1. WTi3O8 (Immm), +1.2% biaxial strain in the (001) plane: r2SCAN spin polarisation near the Fermi level 62.89 %, largest local magnetic moment (spin contribution) 0.974 Bohr magnetons, strain energy 5.121 meV per atom, mean in-plane stress σ_∥ (positive = tensile) 6.603 GPa
2. Pb₂CdSnTe₄ (F222): BEEF-vdW density of states within about 0.4 eV of the Fermi energy 0.086 states/eV per atom
3. 2H-copper aluminum oxide, +0.5% biaxial strain in the (10-10) plane: rigid-ion Morse (force field) volume per atom 10 Å3/atom; vs measured: unstrained CuAlO2 (P63/mmc): volume 9.99 Å³/atom (diffraction)
4. Ga₂TeS (R3m), -3% uniaxial strain along [1-100]: PBEsol+D3(BJ) volume per atom 24 Å3/atom